Compound  Symmetry  System  lab value  Functional  Remark  Result
(0 1 0)-oriented Ni2GeSi surface  #11  6.7-Å-thick slab  -  DFT (LDA)  -  mean distance to the nearest neighbour 2.247 Å; distance between the film's outermost nuclei 5.248 Å; shortest distance between two atoms 2.221 Å
(1 0 0)-oriented Au3CuSn4 surface  #12  10.8-Å-thick slab  -  DFT-PBEsol  -  surface energy 1.02 J/m²
Mg2GaAl3O8  #12  -  -  DFT-PBE  -  lattice constant a 10.00 Å; lattice constant b 5.757 Å; lattice constant c 5.842 Å
HfTaSSe3  #8  antimony-for-sulfur substitution (SbS), 16.7% Sb-doped  -  r²SCAN+D3(BJ)  -  density of states within about 0.4 eV of the Fermi level 0.325 states/eV per atom
Na2MgCl4  #55  -  -  HSE06@PBE  -  calculated band gap 6.40 eV
Fe  Fm-3m  (001) surface, 8.5 Å film  Fe (Im-3m): mean surface energy 2.475 J/m² (extrapolated to 0 K, from the liquid's surface tension)  EAM (force field)  -  surface energy 1.57 J/m²
LiCoAs  P4/nmm  (001) surface, 6.1 Å film  -  DFT-PBEsol  -  density of states within about 0.2 eV of the Fermi level 0.786 states/eV per atom
(11-20)-oriented PbSnSSe surface  #160  8.4-Å-thick slab  -  DFT-HSE06  -  calculated band gap 1.43 eV
Ga2TeSe  #156  two-dimensional crystal, 1 layer thick  -  PET-OMat-S+D3(BJ) (machine-learned potential)  -  cleavage energy 0.31 J/m²
(11-20)-oriented TaN surface  #187  4.4-Å-thick slab  -  DFT-PBE  -  surface energy 3.14 J/m²
MgZn4O5  #160  -  -  MACE-MPA-0+D3(BJ) (machine-learned potential)  -  shear modulus (Hill average) 41.50 GPa; Young's modulus (Hill average) 113.0 GPa; elastic constant C11 211.5 GPa; elastic constant C12 107.1 GPa; elastic constant C13 90.14 GPa; elastic constant C33 222.7 GPa
rhombohedral BiI3  -  two-dimensional crystal, 2 monolayers  -  PBEsol+D3(BJ)  -  electron affinity 3.77 eV
PtTe2  #12  -  PtTe2 (CdI2 type, P-3m1): density 9.8 g/cm³ (single crystal, slightly Pt-deficient, trace S, hydrostatic weighing)  PBE+D3(BJ)  -  lattice constant a 7.015 Å; lattice constant b 4.051 Å; lattice constant c 5.090 Å; density 10.34 g/cm³; mean distance to the nearest neighbour 2.705 Å; mean distance from Pt to its 6 nearest neighbours 2.705 Å
MoReS3Se  #6  two-dimensional crystal, 3 monolayers  -  rev-vdW-DF2  doubtful  work function 4.40 eV
In2GaAlO6  R-3  -  -  DFT-PBEsol  -  lattice constant a 5.258 Å; lattice constant c 13.20 Å; density 6.659 g/cm³; mean distance to the nearest neighbour 1.959 Å; shortest distance between two atoms 1.918 Å
PtCuAl4  I422  -  -  DFT-PBE  -  density of states within about 0.4 eV of the Fermi level 0.377 states/eV per atom
Pt2Al3  #164  -  -  rSCAN  -  density of states within about 0.2 eV of the Fermi level 0.163 states/eV per atom
InGaPSb  #160  titanium-for-gallium substitution (TiGa), 1 in every 7 substituted  -  DFT-r2SCAN  -  density of states within about 0.4 eV of the Fermi level 0.253 states/eV per atom
(1 1 0)-oriented NiCuSe2S2 surface  #10  11.6-Å-thick slab  -  PET-OMat-S (machine-learned potential)  -  surface energy 0.17 J/m²
TiP-type ZrAs  -  neutral arsenic vacancy (VAs) (site 2 of 2), supercell size: 32 atoms  -  DFT-r2SCAN  -  mean outward shift of the defect site's first shell of neighbours 0.086 Å; largest shift of a host atom 0.099 Å
BP  P63/mmc  neutral P vacancy, 48-atom cell, P-rich  -  MACE-MPA-0 (machine-learned potential)  doubtful: it includes the strain energy of another functional's geometry  formation energy 6.25 eV
(11-20)-oriented Al2AsSb surface  #160  10.6-Å-thick slab  -  DFT-PBE  -  ionization energy 4.97 eV
(1 1 0)-oriented tetragonal CaC2 surface  -  8.1-Å-thick slab  -  LAK  -  electron affinity 3.13 eV
Sn4GeSeTe4  #8  neutral tin vacancy (VSn) (site 3 of 4), 30-atom supercell, referenced to the pure elements  -  revPBE  doubtful: it includes the strain energy of another functional's geometry  formation energy 0.21 eV
ZrSSe  #156  two-dimensional crystal, 2 monolayers  -  HSE06@PBE  -  calculated smallest direct gap 2.328 eV
(1 0 0)-oriented tetragonal HfO2 surface  -  7.1-Å-thick slab  HfO2 (phase not stated): electron affinity 2.5 eV  HSE06@PBE  -  electron affinity 1.52 eV
ZrTa2C3  #12  scandium-for-zirconium substitution (ScZr), 25% Sc-doped  -  DFT-PBEsol  -  density of states within about 0.4 eV of the Fermi level 0.271 states/eV per atom
W3MoSe8  #25  -  -  PBE+D3(BJ)  -  calculated widest gap near the Fermi level 0.810 eV; calculated gap between filled and empty levels 0.810 eV
(1 0 0)-oriented Ga6P3Sb2As surface  #5  18.4-Å-thick slab  -  HSE06@PBE  -  calculated smallest direct gap 1.311 eV
Sb6Se2Te7  #12  neutral antimony self-interstitial (Sb_i), 30-atom supercell, referenced to the pure elements  -  r²SCAN+D3(BJ)  -  formation energy 1.75 eV
(1 0 0)-oriented Ca2CuO2Cl2 surface  #139  7.7-Å-thick slab  -  DFT-r2SCAN  -  density of states within about 0.2 eV of the Fermi level 0.259 states/eV per atom
2H-WTe2  -  two-dimensional crystal, 3 monolayers  -  vdW-DF2  doubtful  hole mass (harmonic mean over directions) 1.444 m_e